Calculations on Ti6GeSb [Pm-3, #200] with r2SCAN yield a calculated band-gap energy of 0.00 eV.
Calculations on YRb3F6 [Fm-3m, #225] with PBE yield an E_f of -3.27 eV/atom.
Calculations on Fe2SrSb2 [I4/mmm, #139] with r2SCAN yield a magnetic moment per atom of 0.00 Bohr magnetons per atom.
With r2SCAN, we obtain for Ni5Sb [C2/m, #12] a volume of 11.9 Å3/atom.
Calculations on K6OI2 [Fm-3m, #225] with r2SCAN+rVV10 yield a calculated Eg^dir of 0.52 eV.
With r2SCAN, we obtain for V2AgRbSe4 [R-3m, #166] an E_f of -0.85 eV/atom.
With HSE06, we obtain for Ta4O7Cl5 [Pmmm, #47] a calculated band-gap energy of 1.69 eV.
Calculations on FeSbO4 [I41md, #109] with r2SCAN+rVV10 yield a volume of 11.0 Å3/atom.
With optB86b-vdW, we obtain for SnLu2Br8 [C2/m, #12] a calculated band-gap energy of 2.49 eV.
With PBE0, we obtain for AcNbO4 [Cmc21] a magnetic moment per atom of 0.00 Bohr magnetons per atom.
With r2SCAN+rVV10, we obtain for CsBrCl3 [I4/mmm] a magnetic moment per atom of 0.00 Bohr magnetons per atom.
With r2SCAN, we obtain for Al5Ni8Mn3 [Pm-3m, #221] an E_f of -0.53 eV/atom.
With r2SCAN+U, we obtain for Fe2YAsF4 [C2, #5] a theoretical density of 4.17 g/cm³.
Calculations on Ru2BaP2 [I4/mmm, #139] with r2SCAN yield a theoretical density of 6.69 g/cm³, a ΔE vs. competing phases of -240 meV atom⁻¹, a cohesive energy (E_coh) of 5.36 eV/atom and a density of states at the Fermi energy of 0.32 per eV per atom.
Calculations on TaBiCs2O6 [Fm-3m, #225] with r2SCAN+rVV10 yield a theoretical density of 8.50 g/cm³, a ΔE vs. competing phases of 148 meV atom⁻¹ and a cohesive energy (E_coh) of 4.90 eV/atom.
With HSE06, we obtain for BiLuBa2O6 [R-3, #148] a volume of 15.4 Å3/atom.
Calculations on FeRuPt6 [Pm-3m] with r2SCAN yield a volume of 14.8 Å3/atom.
Calculations on FePd3C [R-3m] with r2SCAN yield a theoretical density of 9.33 g/cm³, a ΔE vs. competing phases of 471 meV atom⁻¹, a cohesive energy (E_coh) of 4.57 eV/atom and a density of states at the Fermi energy of 0.68 per eV per atom.
With r2SCAN, we obtain for Zn4Pt2Ir3Mg [P4/mmm, #123] an E_f of -0.42 eV/atom.
With PBEsol, we obtain for triclinic WCuO4 a calculated band-gap energy of 0.38 eV. As measured, it has a band gap of 2.3 eV (triclinic, wolframite-related, 300 K, optical absorption).
With r2SCAN+D4, we obtain for Si2H6BrCl [Cm, #8] a theoretical density of 1.75 g/cm³ and a ΔE vs. competing phases of 1 meV atom⁻¹.
With r2SCAN+rVV10, we obtain for TcAu2Br6 [I4/m, #87] a magnetic moment per atom of 0.00 Bohr magnetons per atom.
Calculations on Cr5LiS8 [C2/m, #12] with r2SCAN yield a volume of 16.7 Å3/atom.
With vdW-DF3-opt2, we obtain for moschelite (HgI) [I4/mmm, #139] a volume of 35.1 Å3/atom. Measurements on it find a volume of 34.92 Å³/atom (150 K, diffraction).